Simulation summary

* trigonal tellurium (space group P3121, #152): r2SCAN (remark: without LO-TO splitting) highest phonon wavenumber at q = 0 (without LO–TO splitting) 142 cm^-1; vs lab value: highest zone-centre phonon 141 cm⁻¹ (Raman at room temperature)
* C9H9ClO3 (space group P21), at 2 GPa: rVV10 (remark: without LO-TO splitting) highest phonon wavenumber at q = 0 (without LO–TO splitting) 3170 cm^-1
* Ti2FeCo9 (space group P4/mmm, #123): r2SCAN (remark: doubtful; without LO-TO splitting) highest phonon wavenumber at q = 0 (without LO–TO splitting) 311 cm^-1
* ZnCN2 (space group I-42d): PBEsol (remark: without LO-TO splitting) highest phonon wavenumber at q = 0 (without LO–TO splitting) 2116 cm^-1
* W2Mn3Au (space group P63/mmc, #194): PBEsol (remark: without LO-TO splitting) highest phonon wavenumber at q = 0 (without LO–TO splitting) 350 cm^-1
* RhPdNi2Si2 (space group P4mm): PET-OMat-S (machine-learned potential) (remark: without LO-TO splitting) highest phonon wavenumber at q = 0 (without LO–TO splitting) 430 cm^-1
* PdNi4 (space group C2/m): SevenNet-l3i5 (machine-learned potential) (remark: without LO-TO splitting) highest phonon wavenumber at q = 0 (without LO–TO splitting) 254 cm^-1
* VCrMnGe (space group F-43m, #216): r2SCAN (remark: doubtful; without LO-TO splitting) highest phonon wavenumber at q = 0 (without LO–TO splitting) 291 cm^-1